Simulation summary

According to DFT-LDA, TaSeS (P3m1) (3 + 3 superlattice) has a theoretical band gap of 0.00 eV. As measured, TaSeS (1T, P-3m1) has a band gap of 0 eV (a metal, no gap).
According to DFT (PBEsol), Cu2RhCoTi2 (No. 12) (superlattice with 2/2 periodicity) has a theoretical band gap of 0.00 eV.
At the HSE06 hybrid DFT level, PbSrH2O2ClBr (No. 156) (superlattice with 1/1 periodicity) shows a theoretical band gap of 4.10 eV.
At the vdW-DF2 level, HfTiCu3 (P4mm) (1 + 1 superlattice) shows a theoretical band gap of 0.00 eV.
According to HSE06 hybrid DFT, HfTiInGa (P4mm) has a theoretical band gap of 0.00 eV.
At the LDA+SOC level, AuSn2 (Fm-3m) shows a theoretical band gap of 0.00 eV. Experimentally, AuSn2 (Pbca) has a band gap of 0 eV (a metal, no gap).
According to DFT-LDA, NiY (No. 194) has a theoretical band gap of 0.00 eV.
At the PBEsol+DMFT level, MnAsTe2 (No. 166) (superlattice with 4/4 periodicity) shows a theoretical band gap of 0.00 eV.
According to DSH, MoWN4 (P-6m2) (1 + 1 superlattice) has a theoretical band gap of 1.29 eV.
At the DD-PBE0 level, tin diselenide (No. 122) shows a theoretical band gap of 2.14 eV. As measured, SnSe2 (CdI2 type, P-3m1) has a band gap of 0.97 eV (single crystal, 300 K, indirect, forbidden transitions, optical absorption edge).
At the DD-RSH-CAM level, BiCsTe2 (No. 160) shows a theoretical band gap of 1.55 eV.
At the HSE06+D3 level, a nanosheet of ZrSeHI (parallel-stacked bilayer, Se on top of Zr) shows a theoretical band gap of 0.93 eV.
According to r2SCAN meta-GGA, ZrHfB4 (No. 191) (superlattice with 2/2 periodicity) has a theoretical band gap of 0.00 eV.
According to rSCAN, SnAlTi6 (No. 164) (superlattice with 2/2 periodicity) has a theoretical band gap of 0.00 eV.
At the r2SCAN meta-GGA level, Fe3Mn3Ge2 (No. 59) (superlattice with 2/2 periodicity) shows a theoretical band gap of 0.00 eV.
At the DFT (PBEsol) level, Ni2YSiGe (No. 28) (superlattice with 2/2 periodicity) shows a theoretical band gap of 0.00 eV.
According to HSE06 hybrid DFT, Si4N4SO (No. 8) has a theoretical band gap of 6.06 eV.
At the MN15-L level, hexagonal cadmium telluride shows a theoretical band gap of 1.14 eV. In the lab, CdTe (P63mc) shows a band gap of 1.47 eV (film, UV-Vis absorption).
According to r2SCAN+rVV10, Co2RhIrMo4 (No. 129) (superlattice with 2/2 periodicity) has a theoretical band gap of 0.00 eV.
According to PBEsol0, BiAgSrS3 (No. 11) has a theoretical band gap of 2.52 eV.
According to PBEsol+DMFT, NiMoAs2 (P63/mmc) has a theoretical band gap of 0.00 eV.
According to HSE06 hybrid DFT, gadolinium arsenate (No. 141) has a theoretical band gap of 5.90 eV.
At the r2SCANh level, indium monosulfide (No. 58) shows a theoretical band gap of 2.30 eV. In experiments on InS (Pnnm), the band gap is 1.9 eV (single crystal, 300 K, optical measurements).
At the HSE06+D3(BJ) level, Zr2MoWSe8 (Pm) (2 + 2 superlattice) shows a theoretical band gap of 0.00 eV.